{"formula": "14H-silicon carbide", "case": "-1.5% biaxial strain in the (10-10) plane", "xc": "GLLB-SC", "calculated E_gap [eV]": 2.95, "expt.": "unstrained SiC (hexagonal, P63mc): band gap 3.26 eV"}
{"formula": "Mg2CdPAs", "sg": "P3m1", "case": "+1.2% biaxial strain in the (0001) plane", "xc": "PBE0@PBE", "calculated E_gap [eV]": 1.56}
{"formula": "cubic lanthanum aluminate", "case": "+2% biaxial strain in the (001) plane, other dimensions held", "xc": "r2SCAN", "calculated E_gap [eV]": 3.70, "expt.": "unstrained LaAlO3 (perovskite, R-3c): band gap 5.6 eV"}
{"formula": "ordered Cd0.5Hg0.5Se", "sg": "P3m1", "xc": "r2SCAN+D3(BJ)", "remark": "doubtful: the gap is so narrow that the bands may be crossed or inverted", "calculated E_gap [eV]": 0.12}
{"formula": "ordered Na0.5Li0.5S", "sg": "P63/mmc", "case": "-3% biaxial strain in the (0001) plane", "xc": "revTPSS", "calculated E_gap [eV]": 0.85}
{"formula": "MgZn6O7", "sg": "R3m", "xc": "LDA", "calculated E_gap [eV]": 0.81}
{"formula": "AlBNAs", "sg": "P-6m2", "case": "+1% uniaxial strain along [11-20]", "xc": "r2SCAN+rVV10", "calculated E_gap [eV]": 0.00}
{"formula": "Sr2NiWO6", "sg": "I4/m", "xc": "SCAN", "calculated E_gap [eV]": 2.19, "expt.": "optical gap 3.17 eV (from a Tauc plot for direct transitions, at room temperature, by diffuse reflectance, on a powder)"}
{"formula": "GeSi2N4", "sg": "P21/m", "case": "+4.5% shear strain between [010] and [100]", "xc": "PBE+D3(BJ)", "calculated E_gap [eV]": 3.63}
{"formula": "GeSb2SeTe3", "case": "sheet", "xc": "PW91", "remark": "doubtful: the k-points may have missed a band edge, or a crossing of bands", "calculated E_gap [eV]": 0.28}
{"formula": "WTaS2Te2", "sg": "Pm", "xc": "LDA", "calculated E_gap [eV]": 0.00}
{"formula": "Sr2OS", "sg": "R-3m", "xc": "r2SCAN", "calculated E_gap [eV]": 2.87}